## AgCrP2S6 (P312)
HSE results
theoretical least direct gap: 1.84 eV
expt.: AgCrP2S6 (P2/c): optical gap = 1.32 eV (300 K, absorption onset from transmission and reflection)

## AlGe₅P₃Zn (Imm2)
HSE results
theoretical least direct gap: 0.39 eV

## Os3Al2Ge3 (P-4n2)
HSE results
theoretical least direct gap: 1.31 eV

## Cu2ZnTiTe4 (P-42m)
HSE06+D3 results
theoretical least direct gap: 1.40 eV
density: 6.12 g/cm³

## BaBr₄Zn (Pnna)
HSE results
theoretical least direct gap: 5.09 eV

## In₂KPTe₂ (P4̄m2)
HSE results
theoretical least direct gap: 1.39 eV

## SrAl2C2 (P-3m1)
HSE results
theoretical least direct gap: 2.14 eV

## CsRbAl6Ge2Sb4 (Pm)
HSE results
theoretical least direct gap: 0.61 eV
theoretical band gap with spin-orbit coupling: 0.30 eV
density: 4.00 g/cm³
energy above competing phases: 28 meV/atom